r2SCAN meta-GGA run on GaNbO4 (P21/c) finished: ΔEf = -2.41 eV/atom
DFT (PBE) run on K2MoCl6 (Fm-3m) finished: DOS near EF (about ±0.2 eV) = 0.564 states/eV per atom, spin polarization near EF = 100 %, largest atomic spin magnetic moment = 1.587 μB
DFT (PBE) run on silver copper germanide (AgCu2Ge) (No. 6) finished: mean atomic volume = 14.7 Å^3/atom
DFT (PBEsol) run on Li-Sn-Bi compound Li3Sn2Bi2 (No. 12) finished: theoretical Eg = 0.00 eV
DFT (PBEsol) run on gallium vanadium oxide (GaVO4) (No. 65) finished: ΔEf = -2.11 eV/atom
DFT (PBE) run on LiFeH4 (Cmmm) finished: mass per unit volume = 2.415 g/cc, nearest-neighbor distance averaged over all atoms = 1.639 Å, lattice parameter a = 5.639 Å, c-axis lattice parameter = 2.530 Å, average distance from the H site to its 3 nearest neighbors = 1.765 Å
DFT (PBEsol) run on indium gallium telluride (InGaTe2) (No. 123) finished: bulk modulus K = 52 GPa
DFT (PBE) run on PdPtGe (Pm), +1.6% biaxial strain in the (010) plane, other dimensions held finished: theoretical Eg = 0.00 eV
DFT (PBE) run on Ag2In (Pmm2), -1.2% biaxial strain in the (100) plane finished: lattice parameter a = 3.171 Å, unit-cell parameter b = 4.752 Å, c-axis lattice parameter = 15.92 Å, mass per unit volume = 9.153 g/cc, nearest-neighbor distance averaged over all atoms = 2.936 Å, distance from indium to the closest atom in its first coordination shell = 2.902 Å
DFT (PBE) run on NaLiNb2O6 (Cmmm) finished: lattice parameter a = 7.717 Å, unit-cell parameter b = 7.761 Å, c-axis lattice parameter = 3.966 Å, mass per unit volume = 4.358 g/cc, nearest-neighbor distance averaged over all atoms = 2.083 Å
WC run on AlBGaN3 (No. 20) finished: me* = 0.37 m0
vdW-DF-C09 run on cadmium antimonide (CdSb) (No. 61), (001) biaxial strain, ε = +0.5% finished: mean atomic volume = 28.9 Å^3/atom; vs measured: unstrained CdSb (Pbca): volume 28.46 Å³/atom (diffraction)
r²SCAN+rVV10 run on Ge3Se4Sn (No. 9) (remark: doubtful: it includes the strain energy of another functional's geometry) finished: ΔEf = -0.27 eV/atom
PBE+D3(BJ) run on AsBr8Ta (No. 10) finished: Hill shear modulus = 9.38 GPa, VRH-averaged elastic modulus E = 23.49 GPa, Poisson's ratio (Voigt–Reuss–Hill average) = 0.252
DFT (PBEsol) run on hafnium ruthenium nickel silicide (HfRu2NiSi4) (No. 6), +1% [001] uniaxial strain finished: DOS near EF (about ±0.2 eV) = 0.338 states/eV per atom, strain energy per atom = 0.650 meV per atom, longitudinal stress in uniaxial tension (+) or compression (−) = 1.511 GPa
DFT (PBE) run on niobium aluminum nitride (Nb4AlN5) (No. 12), (100) biaxial strain, ε = -2% (remark: doubtful) finished: strain energy per atom = 9.440 meV per atom